First-principles data

Calculations on BaCa3Ge8 (space group R32, no. 155) (uniaxially strained by -4.5% along [0001], zero transverse strain) with DFT (PBEsol) (remark: without LO-TO splitting) yield a maximum zone-center phonon frequency (no LO-TO splitting) of 265 cm⁻¹.
With N12, we obtain for Au2Ga2SeTe3 (space group C2, no. 5) (biaxially strained by -3.6% in the (001) plane) (remark: without LO-TO splitting) a maximum zone-center phonon frequency (no LO-TO splitting) of 228 cm⁻¹.
With r2SCAN+D3(BJ), we obtain for Cl2H5N (space group Imm2, no. 44) (remark: without LO-TO splitting) a maximum zone-center phonon frequency (no LO-TO splitting) of 3306 cm⁻¹.
Calculations on Ti2Ni (space group I4/mmm) (+1.2% biaxial strain in the (001) plane) with HISS (remark: without LO-TO splitting) yield a maximum zone-center phonon frequency (no LO-TO splitting) of 340 cm⁻¹.
With DFT (PBEsol), we obtain for AgGeInO4 (space group I-4, no. 82) (remark: without LO-TO splitting) a maximum zone-center phonon frequency (no LO-TO splitting) of 756 cm⁻¹.
Calculations on Cl4MgNa2 (space group Cmmm, no. 65) with r2SCAN+D4 (remark: without LO-TO splitting) yield a maximum zone-center phonon frequency (no LO-TO splitting) of 306 cm⁻¹.
With r2SCAN+rVV10, we obtain for Ge3Se4Sn (space group P3m1, no. 156) (remark: doubtful: it relaxed to a cell whose proportions differ from the given one's by over 8%; without LO-TO splitting) a maximum zone-center phonon frequency (no LO-TO splitting) of 255 cm⁻¹.
Calculations on MgCd3S4 (space group P3m1) (+1.5% uniaxial strain along [0001]) with DFT (r2SCAN) (remark: without LO-TO splitting) yield a maximum zone-center phonon frequency (no LO-TO splitting) of 359 cm⁻¹.
Calculations on CdHgMg2S2Se2 (space group Pmm2, no. 25) with DFT (PBEsol) (remark: without LO-TO splitting) yield a maximum zone-center phonon frequency (no LO-TO splitting) of 336 cm⁻¹.
Calculations on MgSn5 (space group P-62m) with hybrid DFT (HSE06) (remark: without LO-TO splitting) yield a maximum zone-center phonon frequency (no LO-TO splitting) of 147 cm⁻¹.
With PET-OMat-S (machine-learned potential), we obtain for AlGaNbTi (space group Pmmm, no. 47) (remark: without LO-TO splitting) a maximum zone-center phonon frequency (no LO-TO splitting) of 318 cm⁻¹.
Calculations on C4N4PtZn (space group P42/mcm, no. 132) with PET-OMAD-S+D3(BJ) (machine-learned potential) (remark: without LO-TO splitting) yield a maximum zone-center phonon frequency (no LO-TO splitting) of 2252 cm⁻¹.
Calculations on SeSiY2 (space group I41/amd, no. 141) with DFT (PBEsol) (remark: without LO-TO splitting) yield a maximum zone-center phonon frequency (no LO-TO splitting) of 290 cm⁻¹.
With DFT (r2SCAN), we obtain for AlBNP (space group Pmc21, no. 26) (biaxially strained by -1.5% in the (100) plane) (remark: without LO-TO splitting) a maximum zone-center phonon frequency (no LO-TO splitting) of 910 cm⁻¹.
Calculations on CSi7 (space group I-42m, no. 121) (at 2.5 GPa) with DFT (r2SCAN) (remark: without LO-TO splitting) yield a maximum zone-center phonon frequency (no LO-TO splitting) of 712 cm⁻¹.
Calculations on Cu4ScTiZr6 (space group I4mm, no. 107) (biaxially strained by +1.2% in the (001) plane) with DFT (r2SCAN) (remark: without LO-TO splitting) yield a maximum zone-center phonon frequency (no LO-TO splitting) of 244 cm⁻¹.
Calculations on BaBi2Al2O7 (space group R32) (-0.75% biaxial strain in the (0001) plane) with hybrid DFT (HSE06) (remark: without LO-TO splitting) yield a maximum zone-center phonon frequency (no LO-TO splitting) of 933 cm⁻¹.
Calculations on CN3V2Zr2 (space group Cmmm, no. 65) with PET-OMat-S (machine-learned potential) (remark: without LO-TO splitting) yield a maximum zone-center phonon frequency (no LO-TO splitting) of 709 cm⁻¹.
With r2SCAN+D3(BJ), we obtain for PtS4Se2V2 (space group C2/m, no. 12) (remark: without LO-TO splitting) a maximum zone-center phonon frequency (no LO-TO splitting) of 410 cm⁻¹.
Calculations on MgSO4 (magnesium sulfate) (space group Pmn21, no. 31) with DFT (PBEsol) (remark: without LO-TO splitting) yield a maximum zone-center phonon frequency (no LO-TO splitting) of 1184 cm⁻¹. As measured, MgSO4 (Pnma) has a highest zone-centre phonon of 1256 cm⁻¹ (powder, Raman spectroscopy).
With PET-OMat-S (machine-learned potential), we obtain for Al2CuIr (space group Fm-3m, no. 225) (remark: without LO-TO splitting) a maximum zone-center phonon frequency (no LO-TO splitting) of 306 cm⁻¹.
With PET-MAD-S 1.6 (machine-learned potential), we obtain for Hf3O (space group R-3c) (remark: without LO-TO splitting) a maximum zone-center phonon frequency (no LO-TO splitting) of 435 cm⁻¹.
Calculations on Ca2MgNi2 (space group Immm, no. 71) with BEEF-vdW (remark: without LO-TO splitting) yield a maximum zone-center phonon frequency (no LO-TO splitting) of 244 cm⁻¹.
With CHGNet 0.3.0 (machine-learned potential), we obtain for Si3Sn (space group Imm2, no. 44) (under uniaxial strain of -1.6% in the [001] direction) (remark: without LO-TO splitting) a maximum zone-center phonon frequency (no LO-TO splitting) of 331 cm⁻¹.
Calculations on Al2La2Se3Te (space group Pm, no. 6) (same cell size and shape as La2Ga2TeSe3) with DFT (r2SCAN) (remark: without LO-TO splitting) yield a maximum zone-center phonon frequency (no LO-TO splitting) of 320 cm⁻¹.
With DFT (PBEsol), we obtain for C2SiZr (space group Cm, no. 8) (remark: without LO-TO splitting) a maximum zone-center phonon frequency (no LO-TO splitting) of 854 cm⁻¹.
Calculations on Nb3Ru (space group Fm-3m) with HISS (remark: without LO-TO splitting) yield a maximum zone-center phonon frequency (no LO-TO splitting) of 245 cm⁻¹.
Calculations on MgZnSeS (space group P1) (+2.4% biaxial strain in the (001) plane, other dimensions held) with DFT (r2SCAN) (remark: without LO-TO splitting) yield a maximum zone-center phonon frequency (no LO-TO splitting) of 331 cm⁻¹.
With SevenNet-0+D3(BJ) (machine-learned potential), we obtain for Ti3TeO5 (space group P31m) (remark: without LO-TO splitting) a maximum zone-center phonon frequency (no LO-TO splitting) of 527 cm⁻¹.
With DFT (PBEsol), we obtain for pyrite-type magnesium peroxide (biaxially strained by -1% in the (001) plane) (remark: without LO-TO splitting) a maximum zone-center phonon frequency (no LO-TO splitting) of 913 cm⁻¹.
With rVV10, we obtain for MgO2Sn (space group I4mm, no. 107) (biaxially strained by -0.5% in the (100) plane) (remark: without LO-TO splitting) a maximum zone-center phonon frequency (no LO-TO splitting) of 554 cm⁻¹.
With PET-OMAD-S (machine-learned potential), we obtain for MgSr2Zn (space group P4mm, no. 99) (remark: without LO-TO splitting) a maximum zone-center phonon frequency (no LO-TO splitting) of 192 cm⁻¹.